Calculated properties

## zincblende AlSb, uniaxially strained by -1% along [111]
GGA-PBEsol results
volume per atom: 29 Å3/atom
expt.: unstrained AlSb (F-43m): volume 28.86 Å³/atom (diffraction)

## ScPt2Ga (I4/mmm)
r2SCAN+SOC results
volume per atom: 16 Å3/atom

## ScNi2In (Immm)
r²SCAN results
volume per atom: 15 Å3/atom

## zincblende GaSb (F-43m), (001) in-plane biaxial strain of -2%
PET-OMat-S (machine-learned potential) results
volume per atom: 29 Å3/atom

## MgScTi (P3m1)
PBEsol+SOC results
volume per atom: 21 Å3/atom

## Lu2OSeF2 (R-3m), (11-20) in-plane biaxial strain of -1%
GGA-PBEsol results
volume per atom: 14 Å3/atom

## β-SrCN2 (R-3m)
BEEF-vdW results
volume per atom: 18 Å3/atom
expt.: volume 17.12 Å³/atom (293 K, diffraction)

## LaZn5P (P4/mmm)
optB88-vdW results
volume per atom: 21 Å3/atom

## GeSi5N8 (F-43m), uniaxially strained by +1.6% along [111]
r²SCAN results
volume per atom: 9 Å3/atom

## Co2RhAl3 (Cmmm)
HSE results
volume per atom: 12 Å3/atom

## Zr2Ti2SiGe (Imma)
HISS results
volume per atom: 18 Å3/atom

## Nb4Se3S (P-6m2), at 10 GPa
PET-OMat-S (machine-learned potential) results
volume per atom: 17 Å3/atom